Cd2ZnS2Se(11-20) (space group No. 156), d_slab = 4.1 Å by DFT (LDA) (remark: doubtful: it includes the strain energy of another functional's geometry) → surface formation energy 0.38 J m-2
tin(II) oxide (space group No. 31), isolated sheet, number of layers: 1 by r2SCAN+D3(BJ) → cleavage energy E_cl 0.33 J m-2
hafnium germanate(100) (space group No. 65), d_slab = 6.6 Å by HSE06@PBE → calculated band gap 3.13 eV
sodium metatantalate(11-20) (space group No. 161), d_slab = 5.5 Å by DFT-PBEsol → electron affinity 1.89 eV
Na3BiO4 (space group No. 13) by DFT-HSE06 → calculated band gap 2.28 eV; vs experimental value: band gap = 2.61 eV (monoclinic, powder)
Ge2SiC(11-20) (space group No. 156), d_slab = 5.4 Å by DFT-PBE → surface formation energy 0.83 J m-2
Cd2AsBr (space group P3m1), (11-20) surface, 4.4 Å film by PBEsol+D3(BJ) → electron affinity 3.68 eV
CuAl4(001) (space group No. 71), d_slab = 21.1 Å by EAM (force field) → surface formation energy 1.02 J m-2
MnFe2Pt3Ni6 (space group Pmm2) by PET-OMat-S (machine-learned potential) → bulk elastic modulus 153 GPa
Zr4Ti4N5 (space group No. 115) by DFT-r2SCAN → enthalpy of formation -1.51 eV per atom
TiGeSi (space group Fdd2), (100) surface, 4.9 Å film by DFT-r2SCAN → mean NN distance 2.352 Å, slab thickness between the outermost nuclei 3.210 Å, shortest interatomic distance 2.274 Å
NbMoN2 (space group P63/mmc), (11-20) surface, 7.2 Å film by DFT-PBEsol → density of states N(E) averaged over approximately E_F ± 0.2 eV 0.607 states/eV per atom
Bi4S4I3Cl (space group Pm) by PBEsol+D3(BJ) (remark: doubtful: it includes the strain energy of another functional's geometry) → energy of mixing ΔE_mix (reference states: BiSCl and BiSI, both in space group Pnma) 7.860 meV atom⁻¹
ZrNbC2(11-20) (space group No. 166), d_slab = 4.9 Å by DFT-PBE → surface formation energy 3.25 J m-2
NbMoSe4 (space group No. 8), isolated sheet, 2-layer slab by vdW-DF-cx → cleavage energy E_cl 0.47 J m-2
FeCoB2 (space group No. 31) by PET-OMat-S (machine-learned potential) → mean atomic volume 7.9 Å3/atom
GeSiO4 (space group P21), neutral Si vacancy, 24-atom cell by DFT-PBEsol → average outward breathing displacement of the defect's nearest neighbours -0.269 Å, largest atomic shift in the host crystal 0.642 Å
CoCuSn2(10-10) (space group No. 164), d_slab = 3.4 Å by DFT-PBEsol → surface formation energy 1.21 J m-2
ordered Sn0.25Si0.75(010) (space group No. 42), 14.4 Å layer with hydrogen surface passivation by DFT-PBE → electron affinity 3.87 eV
BiSbSe2Te (space group R3m) by PBE+D3(BJ) → lattice constant a 4.171 Å, unit-cell edge length c 28.75 Å; vs experimental value: a = 4.16, c = 29.41 Å (powder XRD of crushed crystals)
ordered In0.6Al0.4P0.4As0.6(11-20) (space group No. 160), d_slab = 6.2 Å by DFT-r2SCAN → mean NN distance 2.451 Å, slab thickness between the outermost nuclei 4.888 Å, shortest interatomic distance 2.308 Å
CuPt-ordered InAs0.5Sb0.5 by MACE-MPA-0 (machine-learned potential) → mean atomic volume 33.0 Å3/atom
Sc3Ga2N5 (space group C2/m) by DFT (LDA) → m_h* (harmonic average over directions) 0.474 m₀, Hill shear modulus 135.9 GPa, polycrystalline Young's modulus (Hill) 339.8 GPa
tripotassium phosphide(0001) (space group No. 194), d_slab = 14.6 Å by PET-OMat-S (machine-learned potential) → surface formation energy 0.19 J m-2
ordered Zr0.5Ti0.5Si2 (space group No. 22) by DFT-PBE → lattice constant a 4.971 Å, lattice parameter b 8.513 Å, unit-cell edge length c 8.791 Å, density 4.489 g/cm^3, mean NN distance 2.606 Å, shortest interatomic distance 2.588 Å
Fe2P-type Pt2Ge(10-10), d_slab = 17.7 Å by DFT-PBEsol → calculated band gap 0.00 eV
ordered W0.5Mo0.5SSe (space group No. 8), isolated sheet, number of layers: 1 by DFT (LDA) → enthalpy of formation -0.83 eV per atom
matlockite PbFCl (space group P4/nmm) by HSE06@PBE → calculated band gap 4.35 eV; vs experimental value: optical gap = 4.59 eV (single crystal, transmission edge)
β-molybdenum digermanide by PET-OMat-S (machine-learned potential) → mean atomic volume 15.4 Å3/atom; vs experimental value: MoGe2 (Pnma): volume = 15.65 Å³/atom (diffraction)
monoclinic copper difluoride (space group No. 14) by DFT-PBE → shortest interatomic distance 1.926 Å
chalcopyrite silver gallium diselenide(110), d_slab = 6.4 Å by HSE06@PBE → calculated band gap 2.42 eV; vs experimental value: bulk AgGaSe2 (chalcopyrite, I-42d): band gap = 1.8 eV (298 K, direct)
WMo3Se4Te4 (space group P-6m2) by rev-vdW-DF2 → bulk elastic modulus 45 GPa